Computed values

Ni4SiGe3 in Pm, biaxial ε∥ = +1.6%, (010) plane; PBE (remark: doubtful); elastic strain energy: 3.229 meV per atom
magnesium zinc arsenide (MgZn5As4) in P-42m; PET-OMAD-S (machine-learned potential); lowest optical phonon frequency at Γ (imaginary shown as negative): -58.18 1/cm
CoNi3Si8 in Pmmm, +1.5% biaxial strain in the (001) plane; PBEsol; V/N: 13.0 Å3/atom
gallium aluminum arsenide (GaAl2As3) in I-4m2; PBEsol+D3(BJ); orientationally averaged effective hole mass (harmonic average): 0.193 m_0
Ag2NiGeO4 in Pmm2; PET-OMat-S (machine-learned potential) (remark: doubtful: it relaxed to a cell whose proportions differ from the given one's by over 8%); bulk modulus K: 114 GPa
Cu2AuAg in Pmm2, +1% biaxial strain in the (001) plane; PBEsol; longest center-to-vertex distance in the Ag coordination polyhedron: 2.778 Å; out-of-plane strain ε⊥ for the (001) orientation: -1.060 %
NaMg14Ta in P-6m2; MACE-MPA-0 (machine-learned potential) (remark: without LO-TO splitting); highest Γ-point phonon frequency: 243 1/cm
InGa3As2Sb2 in P3m1, +2.4% biaxial strain in the (0001) plane, other dimensions held; PET-MAD-S 1.6 (machine-learned potential); elastic strain energy: 11.54 meV per atom; average in-plane stress (σxx + σyy)/2 (tensile > 0): 2.692 GPa
sodium niobium oxide (NaNbO3) in R3m; PBE0; calculated lowest direct bandgap: 5.576 eV [measured: NaNbO3 (Pbcm): smallest direct gap = 4.45 eV (295 K, spectroscopic ellipsometry)]
alpha-HFeO2, +1.5% axial strain in the [100] direction; MACE-MPA-0 (machine-learned potential); elastic strain energy: 1.124 meV per atom; uniaxial tensile stress (negative in compression): 2.620 GPa
lead tin titanium oxide (Pb2SnTiO6) in P4/mmm; PBEsol; V/N: 12.8 Å3/atom
La2NiAlO6 in P4/mmm; PBEsol; length of lattice vector a: 3.789 Å; cell parameter along the c axis: 7.507 Å; mass per unit volume: 7.079 g/cm³; mean nearest-neighbour distance: 2.036 Å
InBN2 in Cm; PBEsol (remark: doubtful); low-frequency dielectric constant: 26.9
CoCu2Al2 in R3m; PET-OMat-S (machine-learned potential); V/N: 13.0 Å3/atom
indium gallium aluminum phosphide (In2Ga3AlP6) in P3m1; SevenNet-0+D3(BJ) (machine-learned potential) (remark: without LO-TO splitting); highest Γ-point phonon frequency: 400 1/cm
Au2ClI in P4mm; rev-vdW-DF2; lowest optical phonon frequency at Γ (imaginary shown as negative): -93.98 1/cm
SnGeSi in P3m1, -1.2% axial strain in the [0001] direction; PET-MAD-S 1.6 (machine-learned potential); V/N: 25.7 Å3/atom
CaFe2O4-type CaCo2O4; r2SCAN; V/N: 9.3 Å3/atom
platinum zirconium titanium sulfide (PtZrTiS6), 2D sheet, cell parameters taken from HfZrTiS6; PBEsol; calculated bandgap energy: 0.99 eV
β-quartz silicon dioxide, +2.4% axial strain in the [1-100] direction; GLLB-SC; calculated bandgap energy: 9.50 eV [measured: unstrained SiO2 (phase not stated): band gap = 9.0 eV (300 K)]
TiTaRu2 in P4/mmm, -1% uniaxial strain along [001]; PET-OMat-S (machine-learned potential); V/N: 15.2 Å3/atom
Pd3Bi2AlCl2 in I-4m2, at 0.5 GPa; PBE+D3(BJ); length of lattice vector a: 3.612 Å; cell parameter along the c axis: 26.40 Å; mass per unit volume: 8.051 g/cm³; mean nearest-neighbour distance: 2.695 Å; minimum first-shell distance around Cl: 2.769 Å; longest center-to-vertex distance in the Cl coordination polyhedron: 2.769 Å
LiNbP3O10H in C2; PBE (remark: doubtful); electronic DOS in a window of about ±0.4 eV centered on the Fermi energy: 0.445 states/eV per atom
Zn8Se7Te in R3m, -0.75% axial strain in the [0001] direction; PET-OMat-S (machine-learned potential); V/N: 24.2 Å3/atom